Calculated properties

In experiments on unstrained GeO2 (rutile, P42/mnm), the band gap is 4.6 eV (single crystal, spectroscopic ellipsometry). We ran r2SCAN meta-GGA on tetragonal germanium(IV) oxide (uniaxial strain ∥ [100]: +0.5%) and found that its calculated band-gap energy is 2.4 eV.
When BeCd4Se5 (#82) is calculated with DFT (PBEsol), the calculated band-gap energy is 1.0 eV.
When 2H-VS2 (P63/mmc) is calculated with PBEsol+DMFT, the calculated band-gap energy is 0.0 eV.
We ran LDA (VWN) on Cd2SeTe (#31) (remark: doubtful: the gap is so narrow that the bands may be crossed or inverted) and found that its calculated band-gap energy is 0.1 eV.
When CaSrV2O6 (#121) (under 4 GPa pressure) is calculated with DFT (PBEsol), the calculated band-gap energy is 0.0 eV.
We ran SG4 on Mg2PbHg4Se7 (#160) (under 2 GPa pressure) and found that its calculated band-gap energy is 0.0 eV.
We ran HSE06 hybrid DFT on Mo4S3SeTe4 (P3m1) (+1.5% biaxial strain in the (0001) plane) and found that its calculated band-gap energy is 0.0 eV.
When Sr3ZrTi2O9 (#65) (under 6 GPa pressure) is calculated with GW (G₀W₀@HSE06), the calculated band-gap energy is 4.3 eV.